First-principles data

zinc silicon nitride (I-42d, tetragonal) | DFT (PBEsol) | K_0 211 GPa
ScPtPdIn (F-43m, cubic) | MACE-MPA-0 (machine-learned potential) | K_0 120 GPa
RhNiAl2 (Fm-3m) | BEEF-vdW | K_0 170 GPa
Mg4Se3Te (Cm, monoclinic) | MACE-MPA-0 (machine-learned potential) | K_0 43 GPa
cubic perovskite cesium magnesium trichloride | BEEF-vdW | K_0 29 GPa
Ga2SnSi3O11 (P1, triclinic) | SevenNet-l3i5+D3(BJ) (machine-learned potential) | K_0 47 GPa
Rh4Ga3Ge (P4/mmm, tetragonal) | DFT (PBEsol) | K_0 207 GPa
KNbS2 (P-6m2, hexagonal) | PET-MAD-S 1.6 (machine-learned potential) | K_0 75 GPa
BeZn2S3 (P3m1, trigonal) | SevenNet-l3i5 (machine-learned potential) | K_0 78 GPa
TaAg3Zn2 (P4/mmm) | DFT (PBEsol) | K_0 133 GPa
CaAgPtGe2 (I-4m2) | PET-OMAD-S (machine-learned potential) | K_0 93 GPa
Na2NiZnO4 (P2/m) | DFT (PBEsol) | K_0 120 GPa
NbNi5 (Cmmm, orthorhombic) | DFT (PBEsol) | K_0 230 GPa
Ag4CuIn (P3m1) | DFT (PBEsol) | K_0 107 GPa
InAl5Sb6 (C222) | DFT (PBEsol) | K_0 52 GPa
Ba3MgN2O (P4/mmm) | DFT (PBEsol) | K_0 60 GPa
Cu10InSn (C2/m, monoclinic) | DFT (PBEsol) (remark: doubtful: it relaxed to a cell whose proportions differ from the given one's by over 8%) | K_0 142 GPa
α-quartz silicon dioxide | PET-OMAD-S (machine-learned potential) | K_0 34 GPa [measured: bulk modulus 37 GPa (quartz, 298 K)]
Cs2BaCa2Se4 (C2/m, monoclinic) | DFT (PBEsol) | K_0 17 GPa
KLiMg2Bi2 (P4mm) | PET-OMat-S (machine-learned potential) | K_0 15 GPa
AgHSe (Aem2, orthorhombic) | PET-OMat-S+D3(BJ) (machine-learned potential) | K_0 18 GPa
Cd4Hg2S3Se3 (Cm, monoclinic) | Stillinger-Weber (force field) | K_0 59 GPa
LaTiPt2Zn (I-4m2, tetragonal) | HSE06 hybrid DFT | K_0 121 GPa
α-aluminium fluoride | r2SCAN meta-GGA | K_0 47 GPa [measured: bulk modulus 53.06 GPa (powder, 295 K, diamond-anvil X-ray diffraction)]
SrMg5 (P6/mmm, hexagonal) | AM05 | K_0 31 GPa
Cd3Au3Ag2 (C2/m, monoclinic) | DFT (PBEsol) | K_0 118 GPa
In3Al2Sb2As3 (R3m, rhombohedral) | SevenNet-l3i5 (machine-learned potential) | K_0 49 GPa
TaZr3Mo3Al (R3, rhombohedral) | PET-OMAD-S (machine-learned potential) | K_0 149 GPa
GaB3As3Sb (P3m1) | optB88-vdW | K_0 91 GPa
Ru3PtNi2 (P3m1, trigonal) | PET-OMat-S (machine-learned potential) | K_0 245 GPa
VW2 (P-3m1, trigonal) | PET-OMat-S (machine-learned potential) | K_0 258 GPa
Cd3Te2Cl2 (I2_13, cubic) | PET-MAD-S 1.6 (machine-learned potential) | K_0 14 GPa